Computed values

triclinic Cu₂HgBr₂I₂ (P1) by PBEsol -> volume 29.6 Å³ per atom
orthorhombic ordered BaSe₀.₂₅Te₀.₇₅ (Cmmm) by mBEEF -> volume 42.8 Å³ per atom
Pb2O3 (P21/c) by SevenNet-l3i5 (machine-learned potential) -> volume 16.3 Å³ per atom [experiment: volume = 15.28 Å³/atom (diffraction)]
trigonal RbMgBiCl₆ (P312) by PET-OMAD-S (machine-learned potential) -> volume 31.7 Å³ per atom
trigonal Ba₃GeSn₂O₉ (P3̄m1) by PBEsol -> volume 13.2 Å³ per atom
CaRhN (P42/mmc) by PET-OMAD-S (machine-learned potential) -> volume 15.4 Å³ per atom
trigonal MgLaNi₂As₂ (P3̄m1) by MS0 -> volume 17.0 Å³ per atom
orthorhombic In₆Sb₂Se₃S (Amm2) by PET-OMAD-S (machine-learned potential) -> volume 25.1 Å³ per atom
cubic MgScCu₂ (Fm3̄m) by OFR2 -> volume 15.7 Å³ per atom
SrHfPd2 (P4/mmm) by PBEsol -> volume 21.2 Å³ per atom
chalcopyrite BeGeAs₂ by PET-OMat-S (machine-learned potential) -> volume 20.3 Å³ per atom
cubic Cs₂PtCl₆ (cesium hexachloroplatinate) (Fm3̄m) by LDA -> volume 26.7 Å³ per atom [experiment: volume = 29.41 Å³/atom (diffraction)]
monoclinic CoAlSi (P2₁/m) by PBEsol -> volume 13.3 Å³ per atom
PbHg3Se2Te2 (Cm) by r2SCAN -> volume 32.8 Å³ per atom
monoclinic Cs₃Ag₂AuCl₆ (C2/m) by BEEF-vdW -> volume 50.8 Å³ per atom
tetragonal AgGaSe₂ (silver gallium selenide) (P4̄m2) by SevenNet-l3i5 (machine-learned potential) -> volume 25.8 Å³ per atom [experiment: AgGaSe2 (I-42d): volume = 24.26 Å³/atom (diffraction)]